crystal, symmetry, system, method, volume per atom [Å³/atom], measured
monoclinic Sc2MoAlGa2, No. 12, -, r²SCAN, 17.6, -
tetragonal Hf2GeAs3, No. 115, -, DFT-LDA, 17.7, -
CdPtF6, R-3, -, r2SCAN+rVV10, 13.3, volume = 13.82 Å³/atom (diffraction)
hexagonal MoAu3, No. 194, -, r²SCAN, 17.1, -
monoclinic K2CdBr2Cl2, No. 12, "biaxial ε∥ = -2.25%, (001) plane", PET-OMAD-S (machine-learned potential), 29.1, -
trigonal Sc3Zn2Ga, No. 164, -, HSE, 18.8, -
W2Co3Al, Cmmm, -3.6% biaxial strain in the (001) plane, GGA-PBEsol, 11.9, -
tetragonal NdCu2Ge2, No. 139, -, rMS-RPBEl, 17.4, -